{"formula": "rock-salt zinc oxide", "xc": "PET-OMat-S (machine-learned potential)", "V/N [Å³/atom]": 10.2, "experiment": "ZnO (P63mc): volume = 11.80 Å³/atom (diffraction)"}
{"formula": "phosphorus triiodide (PI3)", "sg": "R-3", "case": "2 GPa", "xc": "LDA", "hole eff. mass (directional harmonic avg.) [m0]": 1.087}
{"formula": "BiSb3Se3Te3", "case": "ultrathin sheet", "xc": "HSE06@PBE", "computed minimum direct band gap [eV]": 1.495}
{"formula": "In4Ga3AlN8", "sg": "Pm", "xc": "MACE-MPA-0 (machine-learned potential)", "Voigt–Reuss–Hill shear modulus [GPa]": 63.50, "isotropic Young's modulus in the Voigt–Reuss–Hill (VRH) scheme [GPa]": 162.4}
{"formula": "Rb2CdSeSO6", "sg": "R-3m", "case": "R-3m chemical order, 0% hetero-pairs", "xc": "GGA-PBEsol", "V/N [Å³/atom]": 16.4}
{"formula": "GeSi2O6", "sg": "C222", "case": "under biaxial strain of -1.5% in the (001) plane", "xc": "rigid-ion Morse (force field)", "V/N [Å³/atom]": 14.7}
{"formula": "MnNbP2", "sg": "P-3m1", "xc": "PET-OMat-S (machine-learned potential)", "heat of formation [eV atom⁻¹]": -0.72}
{"formula": "LiNbSO", "sg": "Pmm2", "xc": "GGA-PBE", "a [angstrom]": 3.213, "unit-cell parameter b [angstrom]": 3.715, "lattice parameter c [angstrom]": 5.156, "density [g/cm^3]": 3.991, "mean NN distance [angstrom]": 2.080}
{"formula": "TaNbW2", "sg": "P2/m", "case": "uniaxial [100] strain of -2%", "xc": "GGA-PBE", "electronic DOS in a window of about ±0.2 eV centered on the Fermi energy [states/eV per atom]": 0.664}
{"formula": "FeSi2", "sg": "P4/mmm", "case": "+1.5% uniaxial strain along [100]", "xc": "GGA-PBE", "remark": "doubtful: differences from other cells or methods may come from unequal k-meshes, smearings or other settings", "wavenumber of the lowest-lying optical phonon at the Brillouin zone centre (negative if imaginary) [cm^-1]": 218.4}
{"formula": "Na3AsTe4", "sg": "I-42m", "case": "3 GPa", "xc": "LDA", "electronic DOS in a window of about ±0.4 eV centered on the Fermi energy [states/eV per atom]": 0.351}
{"formula": "AlBNP", "sg": "P-6m2", "xc": "optB88-vdW", "V/N [Å³/atom]": 16.1}
{"formula": "SnSi3Ge4", "sg": "P3m1", "case": "under biaxial strain of +1% in the (11-20) plane", "xc": "GGA-PBEsol", "electronic DOS in a window of about ±0.2 eV centered on the Fermi energy [states/eV per atom]": 0.049, "strain energy [meV per atom]": 2.098, "mean in-plane stress σ∥ (positive = tensile) [GPa]": 1.524}
{"formula": "Au4Al5Sn3", "sg": "P-42m", "xc": "GGA-PBEsol", "remark": "doubtful: it includes the strain energy of another functional's geometry", "heat of formation [eV atom⁻¹]": -0.31}
{"formula": "Al3InP4", "sg": "P-43m", "xc": "RPBE", "computed minimum direct band gap [eV]": 1.833}
{"formula": "Fe2SnSi", "sg": "P-6m2", "case": "9 GPa", "xc": "GGA-PBE", "magnetic moment per atom [μ_B/atom]": 0.54}
{"formula": "hcp Mg", "sg": "P63/mmc", "xc": "r²SCAN", "V/N [Å³/atom]": 22.4, "experiment": "volume = 23.24 Å³/atom (diffraction)"}
{"formula": "Sm8FeCd3", "sg": "P63mc", "xc": "GGA-PBE", "a [angstrom]": 10.50, "lattice parameter c [angstrom]": 7.182}
{"formula": "Zn4GeSiO8", "sg": "P3m1", "xc": "LDA", "remark": "doubtful: it includes the strain energy of another functional's geometry", "heat of formation [eV atom⁻¹]": -1.92}
{"formula": "GeTaCSn", "sg": "P3m1", "xc": "GGA-PBEsol", "electronic DOS in a window of about ±0.2 eV centered on the Fermi energy [states/eV per atom]": 0.501, "average Fermi velocity [10⁵ m/s]": 4.440}
{"formula": "Ti4C3", "sg": "R3m", "case": "+1% uniaxial strain along [0001]", "xc": "MACE-MPA-0 (machine-learned potential)", "strain energy [meV per atom]": 0.924, "uniaxial stress (tension positive) [GPa]": 2.510}
{"formula": "HfZr3Nb2N6", "sg": "P3m1", "case": "under biaxial strain of -0.5% in the (0001) plane", "xc": "PET-OMat-S (machine-learned potential)", "strain energy [meV per atom]": 0.644, "mean in-plane stress σ∥ (positive = tensile) [GPa]": -1.798}
{"formula": "TaNb3P4", "sg": "Cc", "case": "Cc chemical order, 38% hetero-pairs", "xc": "GGA-PBEsol", "density [g/cm^3]": 7.791, "mean NN distance [angstrom]": 2.517, "a [angstrom]": 9.373, "unit-cell parameter b [angstrom]": 9.374, "lattice parameter c [angstrom]": 6.127, "conventional unit cell angle β [°]": 112.5}
{"formula": "GaAl2As3", "sg": "I-4m2", "case": "under biaxial strain of +2% in the (001) plane, other dimensions fixed", "xc": "GGA-PBE", "remark": "without LO-TO splitting", "highest-frequency Γ mode without LO–TO splitting [cm^-1]": 358}